Benchmark for RbCd(NO2)3 (R3)

Volume. In the lab it is 14.11 Å³/atom (diffraction). Calculations give 15.16 Å³/atom with GGA-PBE, 13.61 Å³/atom with r²SCAN+rVV10, 14.53 Å³/atom with HSE and 14.02 Å³/atom with r²SCAN.